r2SCAN predicts that VFe<sub>2</sub>P (space group I4/mmm) has a volume of 10.9 Å³/atom.
r²SCAN+U predicts that NiAuF6 (space group R-3) has a volume of 12.5 Å³/atom.
r²SCAN+U gives Ni<sub>2</sub>PdO<sub>3</sub> (space group P-3m1) a volume of 9.9 Å³/atom.
r2SCAN predicts that CaNb3O6 (space group P6322) has a volume of 13.4 Å³/atom.
r²SCAN+rVV10 predicts that TiMn<sub>2</sub>Pt<sub>3</sub>Sn<sub>3</sub> (space group Imm2) has a volume of 19.7 Å³/atom.
r2SCAN gives SrNiGe<sub>3</sub> (space group I4mm) a volume of 19.0 Å³/atom.
r2SCAN predicts that PbLuO2F (space group Pnma) has a volume of 16.5 Å³/atom.
r2SCAN predicts that La<sub>2</sub>GdNi<sub>6</sub> (space group I4<sub>1</sub>/amd) has a volume of 15.9 Å³/atom.
HSEsol gives Cu<sub>4</sub>TiS<sub>4</sub> (space group I-42m) a volume of 17.0 Å³/atom.
r²SCAN+rVV10 gives BiCu<sub>3</sub>O<sub>2</sub>(SeO<sub>3</sub>)<sub>2</sub>Cl francisite a volume of 14.5 Å³/atom. Experiment gives it a volume of 14.73 Å³/atom (diffraction).
r²SCAN+rVV10 predicts that KCu<sub>2</sub>VS<sub>4</sub> (space group Ama2) has a volume of 21.4 Å³/atom.
r2SCAN predicts that SrRuOF4 (space group C2/c) has a volume of 15.7 Å³/atom.
r²SCAN+rVV10 predicts that Hg<sub>3</sub>Re<sub>2</sub>O<sub>8</sub> (space group P-1) (spin polarisation off) has a volume of 16.7 Å³/atom.
HSE06 gives pyrochlore Lu2V2O7 (space group Fd-3m) a volume of 11.0 Å³/atom.
PBE gives BaSr(O<sub>2</sub>)<sub>3</sub> (space group Pm-3) a volume of 15.0 Å³/atom.
PBE predicts that MnFeCoAs (space group F-43m) has a volume of 11.8 Å³/atom.
r²SCAN+rVV10 predicts that CsNa<sub>2</sub>Au<sub>3</sub>Bi<sub>2</sub> (space group P-3m1) has a volume of 30.8 Å³/atom.
r²SCAN0 predicts that perovskite potassium trifluoromagnesate has a volume of 12.4 Å³/atom. Experiment gives it a volume of 12.67 Å³/atom (diffraction).
r²SCAN+rVV10 predicts that Rb3ScBr6 (space group Fm-3m) has a volume of 38.5 Å³/atom.
r2SCAN gives ThOs<sub>2</sub>B<sub>2</sub> (space group Fddd) a volume of 15.2 Å³/atom.
r2SCAN gives Sr<sub>2</sub>CrZn<sub>2</sub>As<sub>2</sub>O<sub>2</sub> (space group I4/mmm) a volume of 17.6 Å³/atom.
r2SCAN gives Al(OH)F<sub>2</sub> (space group I4<sub>1</sub>/amd) a volume of 11.8 Å³/atom.
r2SCAN predicts that Ho<sub>3</sub>Mg<sub>3</sub>CuAu<sub>2</sub>H<sub>3</sub> (space group P-62m) has a volume of 16.5 Å³/atom.
r2SCAN gives Mn<sub>3</sub>NiSb<sub>2</sub> (space group P4/nmm) a volume of 17.9 Å³/atom.